Compound & Space group & Case & Functional & Remark & Result & experiment \\
\hline
MoNbSe2Te2 & - & two-dimensional structure, biaxial strain ε_∥ = -1.5% & r2SCAN+rVV10 & - & calculated E_gap 0.00 eV & - \\
B1 InN & - & - & PBEsol & - & compression modulus 181 GPa & bulk modulus 170 GPa \\
Ag2TaNbO6 & R3 & - & optB86b-vdW & - & electron effective mass m* 0.61 mₑ & - \\
InCrO3 & R3c & - & MACE-MPA-0 (machine-learned potential) & - & Hill-averaged shear modulus G_H 78.22 GPa; E_Hill 205.5 GPa; second-order elastic constant C11 310.5 GPa; second-order elastic constant C12 159.2 GPa; second-order elastic constant C13 126.3 GPa; second-order elastic constant C33 234.3 GPa & - \\
trigonal Ge2Al2Te5 & P-3m1, #164 & - & LDA & doubtful: it includes the strain energy of another functional's geometry & ΔH_f -0.20 eV atom⁻¹ & - \\
cubic Mn & P4132, #213 & - & PBEsol & - & DOS within ~0.4 eV of E_F 1.472 states/eV per atom & - \\
rhombohedral lithium indium gallium selenide (Li4In3GaSe8) & R3m, #160 & - & PBEsol & doubtful: it includes the strain energy of another functional's geometry & ΔH_f -0.76 eV atom⁻¹ & - \\
orthorhombic Ge7Si & Pmm2, #25 & +3% biaxial strain parallel to (100) & PBEsol & - & maximum first-shell bond length around silicon 2.464 Å; relative change in the (100) interplanar spacing -1.359 % & - \\
Pb5C3Ge2 & P3m1 & at 0.5 GPa & PET-MAD-S 1.6 (machine-learned potential) & - & volume per atom 23.5 Å³ per atom & - \\
hexagonal indium scandium oxide (InScO3) & P63/mmc, #194 & at the lattice parameters of InAlO3 & PBEsol & - & electron effective mass m* 0.33 mₑ & - \\
tetragonal lead chloride (PbCl2) & P42/mnm, #136 & at the lattice parameters of CaCl2 & r2SCAN & - & average nearest-neighbour interatomic distance 2.710 Å; mean distance between the lead site and the 6 closest atoms 2.748 Å & - \\
Mg2ZnHgSTe3 & Pmm2 & - & GLLB-SC & - & electron effective mass m* 0.15 mₑ & - \\
D03 GaFe3 & Fm-3m, #225 & - & SevenNet-0 (machine-learned potential) & - & lowest Γ-point phonon frequency excluding acoustic modes (imaginary reported as negative) 137.8 1/cm & - \\
trigonal TaSiC2 & P3m1, #156 & - & PBE & - & ΔH_f 0.07 eV atom⁻¹ & - \\
tetragonal strontium ruthenium tin oxide (Sr2RuSnO6) & I4/m, #87 & +0.8% biaxial strain parallel to (001) & PBEsol & - & volume per atom 12.8 Å³ per atom & - \\
WMoS4 & - & sheet, -1.5% biaxial strain in its plane & RPBE & - & electron affinity 3.75 eV & - \\